Calculated properties

Ga2BN3 (Imm2) | WC | directional harmonic mean hole mass ⟨1/mh*⟩⁻¹ 0.490 m_e
Hf2CoIn intermetallic (P4/mmm), moments aligned ferromagnetically | r²SCAN | net magnetization 0.30 Bohr magnetons per atom
B1 Cu2 In1 Se4 (Aem2) | r²SCAN0 | strong-absorption onset (α = 10 μm⁻¹) 2.843 eV | reflectance (589 nm) 27.03 % | refractive index at a wavelength of 589 nm 3.160 | extinction coefficient at 589 nm 0.124 | refractive index at a wavelength of 193 nm 2.765 | extinction coefficient at 193 nm 1.788
Ta5CoRu5Pt intermetallic (Imm2) | SevenNet-l3i5 (machine-learned potential) | volume 15.6 Å³ per atom
rock-salt HgO (Fm-3m), at 16 GPa | MS1 | average DOS within approximately ±0.2 eV of the Fermi level 0.350 states/eV per atom | average vF 3.429 10⁵ m/s
Ni7Pt2 intermetallic (P-31m) | EAM (force field) (remark: without LO-TO splitting) | highest phonon wavenumber at q = 0 (without LO–TO splitting) 288 cm^-1
barium cadmium arsenide Ba2CdAs2 (Ibam), lattice fixed to that of Ba2MgAs2 | MS0 | directional harmonic mean hole mass ⟨1/mh*⟩⁻¹ 0.508 m_e
orthorhombic TiNiSi, under uniaxial strain of -1% in the [100] direction | r²SCAN | maximum first-shell bond length around silicon 2.622 Å | mean lateral strain ε_lat 0.258 %
1T-SiTe2 (P-3m1), +1.5% uniaxial strain along [11-20] | rVV10 | average DOS within approximately ±0.2 eV of the Fermi level 0.524 states/eV per atom | average vF 4.854 10⁵ m/s | E_strain 0.791 meV atom⁻¹ | σ_uniaxial (tensile > 0) 0.551 GPa
C (P43212) | GFN1-xTB (tight binding) | volume 5.4 Å³ per atom [expt.: C (Fd-3m): volume = 5.67 Å³/atom (323 K, diffraction)]
Nb5Ru intermetallic (P4/mmm) | MACE-MPA-0 (machine-learned potential) | formation enthalpy -0.14 eV per atom
AlFeO3 (R-3c) | GGA-PBEsol (remark: doubtful) | reflectance (589 nm) 29.21 % | refractive index at a wavelength of 589 nm 1.970 | extinction coefficient at 589 nm 1.520 | refractive index at a wavelength of 193 nm 1.817 | extinction coefficient at 193 nm 1.563
W4CoP (P4/mcc) | optB88-vdW | formation enthalpy -0.07 eV per atom
scandium indium telluride Sc2InTe (R-3m) | HSEsol | incompressibility 70 GPa
ordered GeS1.5Te0.5, freestanding sheet, both in-plane lattice constants changed by +0.8% | r²SCAN | electron work function 5.42 eV
CrCu2 intermetallic (I4/mmm), lattice fixed to that of CrAu2 | WC | average DOS within approximately ±0.4 eV of the Fermi level 0.586 states/eV per atom | maximum local spin moment 3.432 Bohr magnetons
Cs2PdS2 (Cmc21), -3.6% biaxial strain in the (100) plane | evGW0@r²SCAN | calculated minimum direct band gap 2.910 eV
yttrium selenide Y2Se3 (R-3) | r²SCAN | calculated E_gap 2.23 eV
wurtzite BeO, [1-100] axis strained by -3.6%, remaining dimensions unchanged | r²SCAN | directional harmonic mean hole mass ⟨1/mh*⟩⁻¹ 1.093 m_e | E_strain 13.87 meV atom⁻¹ | σ_uniaxial (tensile > 0) -17.68 GPa
calcium nickel nitride Ca2NiN2 (C2/m), [010] axis strained by +1%, remaining dimensions unchanged | HISS (remark: doubtful) | calculated E_gap 0.90 eV
iron silicide Fe2Si (P-62m) | LDA | net magnetization 1.29 Bohr magnetons per atom
magnesium lutetium sulfide MgLu2S3 (P-3m1) | TM | average DOS within approximately ±0.2 eV of the Fermi level 0.255 states/eV per atom
Nb2Fe3Al (P4/mmm) | PET-OMat-S (machine-learned potential) | Voigt–Reuss–Hill shear modulus 73.40 GPa | Young's modulus (Voigt–Reuss–Hill average) 194.3 GPa | c11 271.4 GPa | c12 140.2 GPa | c13 133.9 GPa | c33 290.4 GPa
ScNi2Si3 (I4/mmm), +3% uniaxial strain along [100], other dimensions held | GGA-PBEsol | average DOS within approximately ±0.4 eV of the Fermi level 0.494 states/eV per atom | E_strain 8.968 meV atom⁻¹ | σ_uniaxial (tensile > 0) 6.861 GPa
In3GaAl2As6 (Cm) | HSE | formation enthalpy -0.46 eV per atom
ordered Cd0.6Zn0.4S0.8Se0.2 (Imm2) | GGA-PBEsol | formation enthalpy -0.48 eV per atom
Br2 Cl4 Rb2 Te1 (I4/mmm) | HSE | CBM effective mass 0.56 m_e
Cr6SnPb intermetallic (Pm-3) | MACE-MPA-0 (machine-learned potential) (remark: without LO-TO splitting) | highest phonon wavenumber at q = 0 (without LO–TO splitting) 207 cm^-1
bismuth chloride BiCl5 (P63/mmc) | HSE06+D3 | volume 33.9 Å³ per atom
lanthanum chromium aluminum oxide LaCr2AlO6 (R3) | MACE-MPA-0+D3(BJ) (machine-learned potential) (remark: not the ground state) | incompressibility 195 GPa
ZnTe (P63mc), +2% biaxial strain in the (0001) plane, other dimensions held | PBEsol+D3(BJ) | calculated E_gap 0.98 eV [expt.: unstrained ZnTe (cubic, F-43m): band gap = 2.2 eV (298 K)]
Br1 Po1 Sb1 (P3m1) | rev-vdW-DF2 | frequency of the lowest Γ-point optical mode (negative values denote imaginary frequencies) 68.01 cm^-1